When MgPdI6 (P312) is calculated with optB86b-vdW, the volume is 35.8 Å³ per atom. When LiYCu2P2 (P-3m1) is calculated with r2SCAN, the volume is 14.9 Å³ per atom. When HfGeTe (P4/nmm) is calculated with r2SCAN, the volume is 23.8 Å³ per atom. As measured, it has a volume of 21.22 Å³/atom (diffraction). When Sc3HfSe5 (Cm) is calculated with r2SCAN+rVV10, the volume is 21.5 Å³ per atom. When Y2MgGe2 (P4/mbm) is calculated with PBE, the volume is 22.6 Å³ per atom. When Na2SbBr4 (I4/mmm) is calculated with PBE, the volume is 31.5 Å³ per atom. We ran r2SCAN+D4 on SbOBr (Pnma) and found that its volume is 24.8 Å³ per atom. When K2NaAlF6 (Fm-3m) is calculated with r2SCAN, the volume is 13.2 Å³ per atom. In the lab, it shows a volume of 13.36 Å³/atom (diffraction). When half-Heusler ZrIrAs is calculated with r2SCAN, the volume is 19.1 Å³ per atom. When NaLi2Pd3 (R3m) is calculated with r2SCAN, the volume is 16.5 Å³ per atom. When ScTaO3F2 (Pba2) is calculated with r2SCAN, the volume is 13.1 Å³ per atom. When YNiP (P63/mmc) is calculated with r2SCAN, the volume is 16.8 Å³ per atom. When Y2Zn2Al (Immm) is calculated with PBE, the volume is 21.7 Å³ per atom. When RhP (Pnma) is calculated with r2SCAN, the volume is 13.9 Å³ per atom. We ran HSE06 on Rb2KBiF6 (C2/m) and found that its volume is 21.3 Å³ per atom. Experiment gives Rb2KBiF6 (Fm-3m) a volume of 20.56 Å³/atom (diffraction). When Sc4SnCN2 (P3m1) is calculated with r2SCAN, the volume is 14.7 Å³ per atom.